Simulation summary

r2SCAN meta-GGA predicts that KTlO2 in R3m has a volume per atom of 15.9 Å3/atom.
r2SCAN+rVV10 gives ZnWS4 in P2/c a volume per atom of 20.6 Å3/atom.
DFT (PBEsol) gives PdPtAgS3 in C2/m a volume per atom of 17.8 Å3/atom.
rVV10 gives SiSSe in Ima2 (at 8 gigapascals) a volume per atom of 20.7 Å3/atom.
PBEsol+D3 gives GaAl2PAs2 in P3m1 a volume per atom of 21.8 Å3/atom.
DFT (PBEsol) predicts that BaBeSbH in P3m1 has a volume per atom of 20.4 Å3/atom.
r2SCAN meta-GGA gives Pb2ZnSnSe4 in P2/m a volume per atom of 26.1 Å3/atom.
mBEEF gives K2NiF4-type Ba2SnO4 (-0.5% uniaxial strain parallel to [001]) a volume per atom of 16.5 Å3/atom. In experiments on unstrained Ba2SnO4 (I4/mmm), the volume is 16.17 Å³/atom (diffraction).
mBEEF predicts that Heusler TaCo2Al (-0.75% uniaxial strain parallel to [110]) has a volume per atom of 12.7 Å3/atom.
r2SCAN meta-GGA gives La2Ni2Ga in Immm a volume per atom of 20.5 Å3/atom.
BEEF-vdW gives Y2PtP in Amm2 a volume per atom of 21.8 Å3/atom.
r2SCAN meta-GGA predicts that InGaP2 in P3m1 (-0.75% uniaxial strain parallel to [1-100]) has a volume per atom of 22.8 Å3/atom.
PET-OMat-S (machine-learned potential) gives TiMo2Ga9 in Fmmm a volume per atom of 15.5 Å3/atom.
DFT (PBEsol) gives SnSi7 in Amm2 (+2.25% uniaxial strain parallel to [001]) a volume per atom of 21.8 Å3/atom.
revTPSS gives RuCuAl2 in R3m a volume per atom of 13.7 Å3/atom.
SevenNet-0 (machine-learned potential) gives RbPS3 in Immm a volume per atom of 30.8 Å3/atom.